Computed values

barium hexafluorogermanate (BaGeF6) (space group R-3m) (+0.8% biaxial strain in the (0001) plane) was studied in HSE06, where its calculated smallest direct gap equals 7.915 eV.
Bi2O6PbSn (space group Pmm2) was studied in SCAN, where its formation energy equals -1.23 eV/atom.
Within LDA, TiTaNbC3 (space group I4mm) is found to have a density of states within about 0.2 eV of the Fermi level of 0.320 states/eV per atom.
Within PBE+D3(BJ), C3Ge (space group P-6m2) (on the lattice of SiC3) is found to have a mean distance to the nearest neighbour of 1.637 Å and a mean distance from the Ge site to its 3 nearest neighbours of 1.637 Å.
H3O9P3Sc2 (space group P63/m) (+3.6% biaxial strain in the (0001) plane, other dimensions held) was studied in PBE, where its energy relative to the unstrained cell equals 4.153 meV/atom and its mean in-plane stress, positive in tension equals 1.253 GPa.
Within PBE, hcp rhenium (+0.8% uniaxial strain along [1-100]) is found to have a lattice constant a of 2.787 Å, a lattice constant c of 4.473 Å, a density of 20.66 g/cm³, a mean distance to the nearest neighbour of 2.752 Å, a shortest distance from Re to its first shell of neighbours of 2.752 Å and a longest distance from Re to its first shell of neighbours of 2.787 Å. When unstrained Re (hcp, P63/mmc) is measured, a = 2.76, c = 4.46 Å (298 K) and the density is 21.02 g/cm³ (293 K).
In5Ni2Zr4 (space group P2/m) was studied in PBE, where its largest spin moment on one atom equals 0.000 μB.
Within PBE+D3(BJ), InTe3V (space group P3m1) (+1% biaxial strain in the (0001) plane) is found to have a density of states within about 0.2 eV of the Fermi level of 0.642 states/eV per atom, a spin polarisation near the Fermi level of 93.32 %, a largest spin moment on one atom of 1.973 μB, an energy relative to the unstrained cell of 1.206 meV/atom and a mean in-plane stress, positive in tension of 0.730 GPa.
Within LDA, GeN2Si (space group R3m) (+1% biaxial strain in the (0001) plane) is found to have an energy relative to the unstrained cell of 3.529 meV/atom and a mean in-plane stress, positive in tension of 4.283 GPa.
spinel FeCr2S4 (space group Fd-3m) was studied in PBEsol, where its net magnetic moment equals 0.29 μB/atom. As measured, it has a net moment of 0.269 μB/atom (at 4.2 K, by magnetometry, on a single crystal).
Within optB88-vdW, GeSi (space group Cm) is found to have a volume of 23.1 Å³/atom.
Cl3K2Na (space group P-3m1) (-1.2% biaxial strain in the (0001) plane) was studied in PBE, where its strain normal to the (0001) plane equals 1.032 %.
A sheet of PbSiSe2Te was studied in r2SCAN (remark: doubtful), where its work function equals 6.27 eV.
Within PET-OMat-S (machine-learned potential), BaCuF4 (space group Cmc21) (+2% uniaxial strain along [100], other dimensions held) is found to have an energy relative to the unstrained cell of 1.284 meV/atom and a uniaxial stress, positive in tension of 1.302 GPa.
Within LDA, CdSeTeZn (space group R3m) is found to have a volume of 27.5 Å³/atom.
Within PBE0@PBE, MoSSe7W3 (space group P3m1) (+2% biaxial strain in the (0001) plane) is found to have a calculated band gap of 1.71 eV.